LDA gives hexagonal Br2 Mo1 N2 W1 [P-6m2] (at a pressure of 10 GPa) a computed energy gap of 0.0 eV. r2SCAN predicts that orthorhombic BaSrTi2O6 (BST 50/50) [Pmm2] (+2.4% strain along [001], no Poisson relaxation) has a computed energy gap of 2.5 eV. As measured, BaSrTi2O6 (alloy, Pm-3m) has a band gap of 3.46 eV (film, optical absorption edge). PBE0@PBE gives CdZn5O6 [P3m1] a computed energy gap of 2.5 eV. PBEsol predicts that tetragonal Li2 Pt1 Zn1 [P4/mmm] has a computed energy gap of 0.0 eV. PBEsol gives cubic Cs2 Ge1 I6 [Fm-3m] (uniaxial strain ∥ [110]: -2.4%) a computed energy gap of 0.0 eV. PBEsol predicts that rhombohedral Mg4 S1 Se3 [R3m] has a computed energy gap of 2.5 eV. HSE06 predicts that tetragonal O9 Pb3 Sn1 Ti2 [P4mm] (-1.6% equibiaxial strain in (001)) has a computed energy gap of 2.8 eV. HSEsol gives orthorhombic Ge2 N2 O1 [Cmc2_1] a computed energy gap of 4.3 eV. WC gives orthorhombic O4 Ta1 Ti1 [Cmmm] (with the lattice vectors of YTaO4) a computed energy gap of 0.0 eV. PBEsol predicts that orthorhombic Hf2 N4 Nb1 Ti1 [Cmmm] has a computed energy gap of 0.0 eV. HSE06@PBE predicts that trigonal Al2 In1 P3 [P3m1] has a computed energy gap of 2.0 eV. PBE0@PBE predicts that hexagonal CdS (cadmium monosulfide) [P6_3mc] has a computed energy gap of 2.8 eV. As measured, CdS (zincblende, F-43m) has a band gap of 2.4 eV (300 K, direct). PBEsol gives orthorhombic Ta2O5 (ditantalum pentoxide) [Pbam] (strained +1.12% in shear between [010] and [100]) a computed energy gap of 2.9 eV. As measured, unstrained Ta2O5 (phase not stated) has a band gap of 3.9 eV. PBEsol predicts that Mg2AsCl [R3m] has a computed energy gap of 0.0 eV. PBE predicts that hexagonal ZnSe (zinc monoselenide) [P6_3mc] (with the lattice vectors of ZnS) has a computed energy gap of 2.1 eV. As measured, unstrained ZnSe (wurtzite, P63mc) has a band gap of 2.8 eV (0 K, direct). HSE06@PBE gives monoclinic Mo1 O6 W1 [P2_1/m] a computed energy gap of 2.6 eV.